DFT results

DFT-r2SCAN run on CoCu2AuIn2 in P-4m2 finished: ρ = 10.49 g cm⁻³, mean nearest-neighbor separation = 2.604 angstrom, lattice parameter a = 3.874 angstrom, lattice constant c = 6.458 angstrom, ⟨d⟩ from the Cu site to its 9 NNs = 2.672 angstrom
DFT-r2SCAN run on tetragonal zirconium dioxide, +1.5% [100]/[001] shear strain finished: average electron effective mass = 0.83 m_e
DFT-r2SCAN run on tetragonal Nb4O5 in P42/nmc, #137, biaxially strained by +2.4% in the (100) plane finished: V/N = 12.2 Å^3/atom; vs experiment: unstrained Nb4O5 (P42/nmc): volume 11.83 Å³/atom (diffraction)
HSE06+BSE run on monoclinic Y3ScAl4O12 in Pm, #6 finished: binding energy of the lowest zero-momentum exciton = 1.111 eV, optical gap (lowest bright exciton) = 5.997 eV, index of refraction at 589 nm (excitons included) = 1.967